Computed values

Task: estimate the r2SCAN+U result for CsRbTi4V6O24 [R-3].
Answer: modulus of rigidity 42 GPa and Young's modulus 99 GPa

Q: What does r2SCAN+U give for WO3 [P6, No. 168]?
A: The calculated direct band gap is 2.26 eV.
When WO3 (P21/c) is measured, the smallest direct gap is 3.5 eV (direct optical gap, photoelectrochemical).

Task: estimate the PBEsol result for a (100) slab of PdHgAs [I4/mmm, No. 139].
Answer: surface energy σ 0.71 J/m²

Task: estimate the ensemble Monte Carlo (on r2SCAN's valleys corrected by HSE06) result for Ag2SiSeS2 [Cmc2_1, No. 36] (bands: hse06, direction: fastest, kelvin: 300, field: 100, length: 50).
Answer: average electron velocity over the first 50 nm at 100 kV/cm 2.45 10⁷ cm/s and MC-simulated electron mobility μn along the applied field 600 cm2/V·s

Q: What does Boltzmann equation in the hybrid HSE06 give for CsTaO3 [P21/c]?
A: The off-diagonal share of the lattice thermal conductivity at 300 K in an HSE06 BTE calculation is 26.10 %, the HSE06 Boltzmann-transport lattice thermal conductivity anisotropy (highest/lowest direction) at 300 K is 3.05, the min. principal κL (300 K, BTE, HSE06) is 0.44 W/m-K, the HSE06 mean relative line width of the phonon modes at 300 K from the Peierls-Boltzmann equation is 2.92 % and the HSE06 lattice thermal conductivity κ_lat at 300 K, averaged over x, y and z is 0.77 W/m-K.

Task: estimate the r2SCAN with the gap of HSE06, with independent particles result for Mg2AlTaO6 [R3, No. 146].
Answer: highest principal refractive index n_max (λ → ∞) 1.89 and WDD single-effective-oscillator energy Eo 10.5 eV

Q: What does Boltzmann equation in r2SCAN give for Pd3TiO8 [Pm, No. 6] (temperature: 300)?
A: The r2SCAN BTE lattice thermal conductivity at 300 K, averaged over x, y and z is 14.41 W/m-K, the lowest directional κL at 300 K (r2SCAN) is 2.33 W/m-K, the r2SCAN anisotropy ratio (max/min) of the lattice thermal conductivity κL at 300 K is 13.1, the r2SCAN average phonon linewidth-to-frequency ratio at 300 K is 2.5 % and the Wigner coherence term as a fraction of the total lattice thermal conductivity at 300 K (r2SCAN, Boltzmann transport) is 4.68 %.

Q: What does r2SCAN give for BaPt5 [P6/mmm]?
A: The D_calc is 15.91 g cm⁻³, the energy relative to the most stable decomposition products is -90 meV atom⁻¹, the cohesive energy Ec is 5.62 eV atom⁻¹ and the N(EF) is 0.50 per eV per atom.
Experimentally, it has a density of 16.21 g/cm³ (CaCu5 type, X-ray density, X-ray powder diffraction).

Q: What does Boltzmann equation in r2SCAN give for K2TaSbO6 [Fm-3m, No. 225] (temperature: 300)?
A: The r2SCAN BTE lattice thermal conductivity at 300 K, averaged over x, y and z is 18.95 W/m-K, the lowest directional κL at 300 K (r2SCAN) is 18.9 W/m-K, the r2SCAN Boltzmann-transport lattice thermal conductivity anisotropy (highest/lowest direction) at 300 K is 1.00, the mean phonon Γ/ω at 300 K (r2SCAN BTE) is 0.94 % and the Wigner coherence term as a fraction of the total lattice thermal conductivity at 300 K (r2SCAN, Boltzmann transport) is 2.53 %.

Task: estimate the r2SCAN with the gap of HSE06, with independent particles result for ZnBeSi2N4 [Pc, No. 7].
Answer: highest principal refractive index n_max (λ → ∞) 2.08 and WDD single-effective-oscillator energy Eo 10.7 eV

Q: What does r2SCAN give for LiAg2SbSeS3 [P1, No. 1]?
A: The D_calc is 4.48 g cm⁻³, the energy relative to the most stable decomposition products is 21 meV atom⁻¹ and the cohesive energy Ec is 3.10 eV atom⁻¹.

Task: estimate the r2SCAN result for Cu6AgAu6 [I4/mmm, No. 139].
Answer: modulus of rigidity 30 GPa and Young's modulus 85 GPa

Q: What does Boltzmann equation in PET-OMat, on a structure that the potential relaxed and DFT didn't give for MgNiO2 [P4/nmm] (temperature: 300)?
A: The average lattice thermal conductivity at 300 K from the Boltzmann transport equation with a machine-learned potential is 20.27 W/m-K, the lattice contribution to the thermal conductivity at 300 K, maximum over all directions (Boltzmann transport, machine-learnt potential) is 21.64 W/m-K, the lowest directional lattice thermal conductivity at 300 K from the Boltzmann transport equation with a machine-learning interatomic potential is 19.58 W/m-K, the max/min LTC anisotropy at 300 K (MLIP-BTE) is 1.11, the Tr(κL)/3 of the isotope-pure crystal at 300 K from the phonon Boltzmann equation with an ML interatomic potential is 20.99 W/m-K and the average phonon linewidth-to-frequency ratio at 300 K from the Boltzmann transport equation with a machine-learned interatomic potential is 1.58 %.

Q: What does r2SCAN give for Ti2VMoC4 [P6_3/mmc, No. 194]?
A: The ΔHf is -0.69 eV atom⁻¹.

Task: estimate the r2SCAN result for the (10-12) surface of ReB3 [P63/mmc].
Answer: surface energy σ 1.70 J/m²

Task: estimate the QSGW with the vertex result for MgTe [Fm-3m, No. 225].
Answer: vertex-corrected QSGW band gap 1.67 eV and minimum direct band gap from QSGW with vertex corrections 3.50 eV
Measurements on MgTe (F-43m) find a band gap of 3.6 eV. Measurements on MgTe (zincblende, F-43m) find a band gap of 3.4 eV (direct, low temperature).

Task: estimate the r2SCAN+rVV10 result for CuHg2AlTe4 [Pmn2_1, No. 31].
Answer: D_calc 6.79 g cm⁻³, energy relative to the most stable decomposition products 7 meV atom⁻¹ and cohesive energy Ec 2.68 eV atom⁻¹

Task: estimate the Boltzmann equation in PET-OMat, on a structure that the potential relaxed and DFT didn't result for Mg2VO3 [P-3m1, No. 164] (temperature: 300).
Answer: average lattice thermal conductivity at 300 K from the Boltzmann transport equation with a machine-learned potential 19.32 W/m-K, lattice contribution to the thermal conductivity at 300 K, maximum over all directions (Boltzmann transport, machine-learnt potential) 21.36 W/m-K, lowest directional lattice thermal conductivity at 300 K from the Boltzmann transport equation with a machine-learning interatomic potential 15.25 W/m-K, max/min LTC anisotropy at 300 K (MLIP-BTE) 1.40, Tr(κL)/3 of the isotope-pure crystal at 300 K from the phonon Boltzmann equation with an ML interatomic potential 20.21 W/m-K and average phonon linewidth-to-frequency ratio at 300 K from the Boltzmann transport equation with a machine-learned interatomic potential 0.97 %

Q: What does r2SCAN, averaged at 300 K, over all directions give for YCl3 [R-3c, No. 167]?
A: The average effective mass of holes is 4.09 m₀.

Q: What does Boltzmann equation in r2SCAN+rVV10 give for Cs2Cd5SnSe8 [P-42m, No. 111]?
A: The mean fractional phonon linewidth ⟨Γ/ω⟩ at T = 300 K from vdW-corrected r²SCAN is 8.2 %.

Task: estimate the the Boltzmann equation for a metal (on r2SCAN's electron-phonon coupling, with PBEsol's spin-orbit correction) result for TaRu7 [P-6m2].
Answer: r2SCAN electron mean free path at 300 K, including any spin-orbit correction 3.5 nm, r2SCAN electron-phonon resistivity at 300 K, SOC-corrected where applicable 24.70 uOhm cm, electrical resistivity of a square nanowire 8 nm wide at 300 K (r2SCAN, with any SOC correction) 23.8 uOhm cm, Drude relaxation time at 300 K (r2SCAN, with any spin-orbit correction) 6.1 fs, electrical resistivity anisotropy ratio (max/min) 1.55 and electron-phonon resistivity at 300 K along the direction of highest conductivity 18.87 uOhm cm

Q: What does Boltzmann equation in r2SCAN+U+rVV10 give for GeVF8 [Pmna, No. 53] (temperature: 300) (remark: without scattering by spins)?
A: The Tr(κph)/3 at 300 K from the phonon Boltzmann equation at the r2SCAN+U level is 4.84 W/m-K, the smallest principal value of the lattice thermal conductivity tensor at 300 K from the Boltzmann transport equation with r²SCAN+U is 0.98 W/m-K and the r2SCAN+U+vdW anisotropy of κ_lat at 300 K (max/min over directions) is 8.2.

Q: What does Eliashberg theory (on r2SCAN's linear response, with PBEsol's spin-orbit correction) give for Au4Be3 [P4/mmm] (spin-orbit: if heavy)?
A: The isotropic Migdal–Eliashberg critical temperature is 2.5 K, the superconducting transition temperature from anisotropic Eliashberg theory in r2SCAN, including any correction for spin-orbit coupling is 2.6 K, the electron-phonon interaction constant λ is 0.66, the logarithmic average phonon frequency ω_log in r2SCAN, including any spin-orbit correction is 11.6 meV, the Sommerfeld coefficient γ (r2SCAN, SOC-corrected where applicable) is 6.44 mJ/(mol K²) and the clean-limit λL (r2SCAN, SOC-corrected where applicable) is 33 nm.

Task: estimate the r2SCAN+U result for CaNb2O6 [C2/m, No. 12].
Answer: high-frequency dielectric constant 3.96, lowest zone-centre optical mode frequency 144 cm-1, highest Γ-point phonon frequency including LO–TO splitting 898 cm-1, static birefringence 1.43 and frequency of the softest polar mode 160 cm-1